{"formula": "monoclinic HfMgO4Zn", "sg": "Cm, No. 8", "xc": "PBEsol", "volume [Å³/atom]": 13}
{"formula": "hexagonal Ni3Sn", "sg": "P63/mmc, No. 194", "case": "-1.6% (10-10) biaxial strain", "xc": "r2SCAN", "volume [Å³/atom]": 12, "measured": "unstrained Ni3Sn (P63/mmc): volume = 12.89 Å³/atom (diffraction)"}
{"formula": "tetragonal ordered Sn0.5Si0.5Se2", "sg": "I-4, No. 82", "xc": "TASK", "mean electron mass [m_e]": 0.87}
{"formula": "hexagonal F2IK", "sg": "P63/mmc, No. 194", "case": "-3% (10-10) biaxial strain", "xc": "HSE06", "calculated smallest direct gap [eV]": 3.028, "energy relative to the unstrained cell [meV/atom]": 4.640, "mean in-plane stress, positive in tension [GPa]": -0.950}
{"formula": "monoclinic ZnWO4 (zinc tungstate)", "sg": "P2/c, No. 13", "case": "uniaxially strained by +2% along [010]", "xc": "PBEsol", "energy relative to the unstrained cell [meV/atom]": 1.787, "uniaxial stress, positive in tension [GPa]": 2.561}
{"formula": "monoclinic AuI2Tl", "sg": "C2/m, No. 12", "case": "uniaxially strained by -0.5% along [001]", "xc": "r2SCAN", "lowest optical phonon at the zone centre (negative if imaginary) [cm⁻¹]": 26.61, "mean electronic relative permittivity": 5.099, "long-wavelength refractive index (mean over directions)": 2.258}
{"formula": "rhombohedral HgMgTe5Zn3", "sg": "R3m, No. 160", "xc": "r2SCAN", "hole mass (harmonic mean over directions) [m_e]": 0.251}
{"formula": "hexagonal AlB8Hf2Ta", "sg": "P6/mmm, No. 191", "xc": "AM05", "density of states within about 0.4 eV of the Fermi level [states/eV per atom]": 0.170}
{"formula": "monoclinic CsNaS2Zn", "sg": "C2/c, No. 15", "xc": "SevenNet-0 (machine-learned potential)", "volume [Å³/atom]": 27}
{"formula": "orthorhombic BrH4ILi2O2", "sg": "Pmm2, No. 25", "case": "uniaxially strained by +0.5% along [001]", "xc": "HSE06", "calculated band gap [eV]": 4.9}
{"formula": "AuAg2Zn", "sg": "I4/mmm", "case": "on the lattice of AuCu2Zn", "xc": "PBEsol", "phonon-limited resistivity at 300 K [μΩ cm]": 3}
{"formula": "cubic In2LaPd", "sg": "Fm-3m, No. 225", "xc": "r2SCAN", "density of states within about 0.4 eV of the Fermi level [states/eV per atom]": 0.466}
{"formula": "orthorhombic Cd4S3Se2Sr", "sg": "Immm, No. 71", "xc": "LDA", "remark": "doubtful: it includes the strain energy of another functional's geometry", "energy of formation [eV/atom]": -0.8}
{"formula": "hexagonal NSnZr2", "sg": "P63/mmc, No. 194", "xc": "MACE-MPA-0 (machine-learned potential)", "elastic constant C44 [GPa]": 88.59, "Poisson's ratio (Hill average)": 0.297, "longitudinal speed of sound in a polycrystal [km/s]": 5.978, "transverse speed of sound in a polycrystal [km/s]": 3.213, "elastic Debye temperature [K]": 412.2}
{"formula": "rhombohedral ordered Cd0.25Zn0.75Te", "sg": "R3m, No. 160", "case": "uniaxially strained by +4.5% along [11-20]", "xc": "r2SCAN", "calculated smallest direct gap [eV]": 1.244}
{"formula": "rhombohedral H4TeY2", "sg": "R-3m, No. 166", "case": "in the La2TeH4 lattice", "xc": "LDA", "calculated band gap [eV]": 0.9}